MACE-MPA-0 (machine-learned potential) run on NaLaHf2O6 in Amm2 (remark: without LO-TO splitting) finished: highest optical phonon frequency at Γ = 786 cm-1
PBE+D3(BJ) run on HfZrS₄ in C2/m, monoclinic finished: lattice parameter a = 13.07 angstrom, b = 3.617 angstrom, lattice parameter c = 6.262 angstrom, volumetric mass density = 5.087 g/cc, mean NN distance = 2.539 angstrom, conventional unit cell angle β = 118.6 °
DFT-PBE run on AuAg₂Sb₃ in Amm2, orthorhombic (remark: doubtful: it includes the strain energy of another functional's geometry) finished: E_f = 0.18 eV per atom
rSCAN run on BaPO₃ in P2₁/c, monoclinic (remark: doubtful) finished: effective mass of electrons = 2.82 m_0
DFT-PBE run on NaTl-type LiAl, uniaxial [001] strain of +2% finished: density of states N(E) averaged over approximately E_F ± 0.2 eV = 0.173 states/eV per atom, average electron speed at the Fermi level = 5.793 10⁵ m/s, ΔE vs. the undeformed cell = 0.622 meV atom⁻¹, applied uniaxial stress (σ > 0 for tension) = 0.685 GPa
PET-OMat-S (machine-learned potential) run on A15 Nb₃Pt in Pm3̄n, cubic, under 4 GPa pressure finished: lowest optical-branch frequency at the BZ center (negative for an imaginary mode) = 107.5 cm-1
DFT-PBEsol run on ThPdSn in F4̄3m, cubic, constrained to the ThNiSn lattice (remark: without LO-TO splitting) finished: highest optical phonon frequency at Γ = 166 cm-1
HSE06@PBE run on CdSnO₂ in P2₁/m, monoclinic finished: calculated bandgap energy = 1.17 eV
PET-OMAD-S (machine-learned potential) run on HfZrTi2O8 in Cm, -3% uniaxial strain along [010], other dimensions held finished: ΔE vs. the undeformed cell = 10.37 meV atom⁻¹, applied uniaxial stress (σ > 0 for tension) = -8.468 GPa
DFT-PBE run on Li2TaNbO6 in P4/m finished: Voigt–Reuss–Hill shear modulus = 99.21 GPa, Hill-averaged Young's modulus = 243.0 GPa, C11 = 237.9 GPa, C12 = 104.6 GPa, C13 = 49.96 GPa
EAM (force field) run on beta-NiAl, uniaxial [111] strain of -2% finished: average volume per atom = 13.2 Å3/atom [experimental value: unstrained NiAl (Pm-3m): volume = 11.96 Å³/atom (diffraction)]
SevenNet-l3i5 (machine-learned potential) run on LaAgO₂ in R3̄m, rhombohedral finished: Voigt–Reuss–Hill shear modulus = 23.78 GPa, Hill-averaged Young's modulus = 65.84 GPa, C11 = 136.1 GPa, C12 = 60.14 GPa, C13 = 69.60 GPa, C33 = 203.1 GPa